First-principles data

When CuAlS2 (I-42d) is measured, the band gap is 3.5 eV (chalcopyrite, 298 K). Within vdW-DF-cx, chalcopyrite CuAlS2 (I-42d) is found to have a calculated energy band gap of 1.99 eV.

In the lab, Cr3Si (Pm-3n) shows a shear modulus of 137 GPa and a Young's modulus of 351 GPa. Cr3Si (trichromium silicide) (Fm-3m) was studied in DFT-PBEsol, where its average Fermi velocity equals 2.937 10⁵ m/s, its modulus of rigidity (Hill average) equals 93.31 GPa, its modulus of elasticity (Hill average) equals 246.7 GPa, its elastic stiffness coefficient c11 equals 300.3 GPa, its elastic stiffness coefficient c12 equals 196.1 GPa and its elastic stiffness coefficient c44 equals 137.7 GPa.

Within LDA (VWN), D022 tantalum trialuminide is found to have a DOS within ~0.2 eV of EF of 0.156 states/eV per atom and an average Fermi velocity of 3.456 10⁵ m/s.

Li4Mg2PbSn (R-3m) (+3% [0001] uniaxial strain) was studied in DFT-r2SCAN, where its DOS within ~0.2 eV of EF equals 0.210 states/eV per atom, its strain energy equals 4.847 meV atom⁻¹ and its stress along the uniaxial loading direction (positive for tension) equals 2.618 GPa.

Within MACE-MPA-0+D3(BJ) (machine-learned potential), CdSnO3 (cadmium metastannate) (C2/m) (remark: without LO-TO splitting) is found to have a highest optical phonon frequency at Γ of 686 cm^-1.

Within DFT-r2SCAN, Sr2HfNbO6 (I4/m) is found to have a DOS within ~0.2 eV of EF of 0.255 states/eV per atom.

Within DFT-PBE, V2Ti2CN3 (Pmm2) is found to have a ΔHf of -1.18 eV/atom.

As measured, unstrained In0.5Ga0.25Al0.25P (alloy, F-43m) has a band gap of 2.25 eV (disordered alloy, at direct-indirect crossover composition). ordered In0.5Ga0.25Al0.25P (P-4m2) ((001) in-plane biaxial strain of +0.5%) was studied in DFT-PBEsol, where its calculated energy band gap equals 1.24 eV.

Li2HgSn (F-43m) was studied in PET-MAD-S 1.6 (machine-learned potential) (remark: without LO-TO splitting), where its highest optical phonon frequency at Γ equals 278 cm^-1.

In2Al4NSb5 (P3m1) (under an applied pressure of 1.5 GPa) was studied in MACE-MPA-0 (machine-learned potential), where its volume per atom equals 27.8 Å³/atom.

ScLuO3 (P3m1) was studied in PET-OMat-S (machine-learned potential), where its volume per atom equals 12.0 Å³/atom.

ordered In0.5Al0.5P (P-4m2) was studied in DFT-PBEsol, where its low-frequency dielectric constant equals 12.2.

Within rigid-ion Morse (force field), Zn2ZrGeO6 (R3) is found to have a bulk modulus B of 215 GPa.

Within DFT-PBE, Ti5SiN8 (F-43m) ((001) in-plane biaxial strain of -1%) is found to have a hole conductivity effective mass (directional harmonic mean) of 0.609 m0, a strain energy of 2.716 meV atom⁻¹ and a mean in-plane stress σ∥ (positive = tensile) of -4.016 GPa.

Within PBEsol+U, RuFeSe4 (P2/m) is found to have an effective mass of electrons of 0.52 m0.

Measurements on PtNi (P4/mmm) find a formation enthalpy of -19 kJ/mol (298 K, calorimetry). PtNi (P4/nmm) was studied in PET-OMat-S (machine-learned potential), where its ΔHf equals -0.04 eV/atom.

A two-dimensional (2D) nanosheet of ZrSe2 (zirconium diselenide) (with the lattice vectors of VSe2) was studied in HSEsol (remark: doubtful: this k-mesh is coarse for a metal), where its work function φ equals 5.30 eV.

Within bond-order (force field), ordered Cd0.5Zn0.5Te (P3m1) is found to have a lowest zone-center optical phonon frequency (negative if imaginary) of 62.19 cm^-1.

TaNbWC3 (Imm2) was studied in MACE-MPA-0 (machine-learned potential), where its ΔHf equals -0.34 eV/atom.

PbSi4CGe4 (Imm2) ((001) in-plane biaxial strain of +2%) was studied in DFT (LDA), where its DOS within ~0.2 eV of EF equals 0.131 states/eV per atom, its strain energy equals 6.139 meV atom⁻¹ and its mean in-plane stress σ∥ (positive = tensile) equals 2.499 GPa.

RuZrMo4N6 (P3m1) (+2% [1-100] uniaxial strain) was studied in DFT-PBE, where its volume per atom equals 10.5 Å³/atom.

Within DFT-PBE, InGaAlP3 (P3m1) (+3.6% shear strain between [1-100] and [0001]) is found to have a hole conductivity effective mass (directional harmonic mean) of 0.252 m0, a strain energy of 3.373 meV atom⁻¹ and a shear stress component of 1.337 GPa.

Within DFT-PBE, LaLuO3 (lanthanum lutetium oxide) (P3m1) (remark: doubtful) is found to have a mean nearest-neighbor separation of 2.279 Å and a min. Lu–1NN distance of 2.143 Å.

Ba3SrZr2O8 (Amm2) (-1.5% uniaxial strain along [001]) was studied in mBJ (remark: doubtful), where its hole conductivity effective mass (directional harmonic mean) equals 2.086 m0.

Y2HfGeO7 (Cm) was studied in DFT-PBE, where its effective mass of electrons equals 0.50 m0.

Within LAK, orthorhombic Ti3Sn (-1% [010] uniaxial strain) is found to have a DOS within ~0.2 eV of EF of 0.839 states/eV per atom.

As measured, ZrH2 (I4/mmm) at ambient pressure has a volume of 9.25 Å³/atom (diffraction). ε-zirconium dihydride (I4/mmm) (under an applied pressure of 12 GPa) was studied in PW91, where its volume per atom equals 8.5 Å³/atom.

Within DFT (LDA), Cd6Se5Te (Cm) (remark: doubtful: the gap is so narrow that the bands may be inverted) is found to have a hole conductivity effective mass (directional harmonic mean) of 0.118 m0.

cubic perovskite calcium stannate was studied in DFT-r2SCAN (remark: doubtful), where its hole conductivity effective mass (directional harmonic mean) equals 1.035 m0.

CsO3Cl (Pmn21) (+1.5% biaxial strain in the (100) plane) was studied in DFT-PBE (remark: doubtful), where its hole conductivity effective mass (directional harmonic mean) equals 6.914 m0.

As measured, SrNbO3 (Pnma) has a volume of 13.07 Å³/atom (diffraction). cubic perovskite SrNbO3 was studied in DFT-PBEsol, where its volume per atom equals 13.0 Å³/atom.

ZnSiO3 (zinc metasilicate) (Imm2) (space group Cm before optimization) was studied in MACE-MPA-0 (machine-learned potential), where its relative energy vs. the Imm2 polymorph equals 0.00 meV atom⁻¹.